Computed values

compound & space group & measured & functional & mean atomic volume [Å3/atom] \\
\hline
Mn$_{2}$S$_{4}$Si & Pnma, No. 62 & volume = 20.00 Å³/atom (diffraction) & PBEsol & 18 \\